Within r²SCAN, the barium actinium platinum oxide BaAc2PtO5 (space group #62) is found to have a volume of 18 Å³/atom.

the sodium cadmium tantalum sulfide NaCdTa2S4 (space group #166) was studied in r²SCAN, where its volume equals 19 Å³/atom.

Within DFT-LDA, the rubidium bismuth titanium oxide RbBiTi2O6 (space group #6) is found to have a volume of 12 Å³/atom.

RhTe6Cl3 (space group #167) was studied in r2SCAN+rVV10, where its volume equals 29 Å³/atom.

Within r²SCAN, KLiAl2Sb2 (space group P3m1) is found to have a volume of 28 Å³/atom.

Within r²SCAN, the scandium osmium telluride Sc6OsTe2 (space group #189) is found to have a volume of 22 Å³/atom. Experiment gives it a volume of 21.63 Å³/atom (diffraction).

Within r²SCAN, Ca4Al4Si4H3 (space group #156) is found to have a volume of 18 Å³/atom.

Within r²SCAN, the magnesium rhodium thallium germanide Mg2Rh4TlGe (space group #123) is found to have a volume of 15 Å³/atom.

Within r²SCAN, the thallium hafnium sulfide Tl2HfS3 (space group #11) is found to have a volume of 26 Å³/atom.

CsGaO2 (space group C2/c) was studied in r²SCAN, where its volume equals 22 Å³/atom.

CoSiP3 (space group #4) was studied in r²SCAN, where its volume equals 15 Å³/atom.

Li3Be3SiAs2 (space group #187) was studied in r²SCAN, where its volume equals 14 Å³/atom.

the gallium chloride GaCl (space group #63) was studied in r2SCAN+D4, where its volume equals 24 Å³/atom.

SnHPO3 (space group #9) was studied in r2SCAN+rVV10, where its volume equals 14 Å³/atom. Experiment gives it a volume of 14.62 Å³/atom (295 K, diffraction).

C15 ZrW2 was studied in r²SCAN, where its volume equals 19 Å³/atom. When it is measured, the volume is 18.36 Å³/atom (diffraction).

the potassium tantalum telluride KTa3Te3 (space group #11) was studied in r2SCAN+rVV10, where its volume equals 28 Å³/atom.

the lutetium indium zirconium fluoride Lu3InZr2F20 (space group #1) was studied in r²SCAN, where its volume equals 17 Å³/atom.

Within r²SCAN, the lithium calcium magnesium germanide LiCaMg3Ge3 (space group #25) is found to have a volume of 21 Å³/atom.

Within r²SCAN, RbZn(NO2)3 (space group #146) is found to have a volume of 13 Å³/atom.

the potassium thallium antimonide K2TlSb2 (space group #62) was studied in r²SCAN, where its volume equals 39 Å³/atom.

Within r²SCAN, the titanium copper antimonide Ti2CuSb3 (space group #115) is found to have a volume of 20 Å³/atom. Measurements on Ti2CuSb3 (P-4m2) find a volume of 22.18 Å³/atom (diffraction).

Rb2(NO2)Br (space group Amm2) was studied in r2SCAN+rVV10, where its volume equals 23 Å³/atom.

Mg3Ti3C2O4 (space group #164) was studied in GGA-PBEsol, where its volume equals 10 Å³/atom.

Ba3In2O5Cl2 (space group #199) was studied in r2SCAN+rVV10, where its volume equals 23 Å³/atom. Measurements on Ba3In2O5Cl2 (I4/mmm) find a volume of 18.64 Å³/atom (diffraction).

Ti2CN (space group R-3m) was studied in GGA-PBEsol, where its volume equals 10 Å³/atom.

Within r²SCAN, intermetallic CsRh2Bi2 (space group #139) is found to have a volume of 29 Å³/atom.

Within r²SCAN, KNaTiO3 (space group I4mm) is found to have a volume of 14 Å³/atom.

Th(CN2)2 (space group P4/mmm) was studied in r²SCAN, where its volume equals 13 Å³/atom.

Within r²SCAN, intermetallic NaMgHg2 (space group #123) is found to have a volume of 23 Å³/atom.

Within r²SCAN, Na2Al2O(BO3)2 (space group C2) is found to have a volume of 12 Å³/atom. As measured, Na2Al2O(BO3)2 (P-31c) has a volume of 11.78 Å³/atom (diffraction).

Within r2SCAN+rVV10, the lutetium platinum telluride Lu4PtTe4 (space group #215) is found to have a volume of 27 Å³/atom.

La2Te3Cl (space group #14) was studied in r²SCAN, where its volume equals 31 Å³/atom.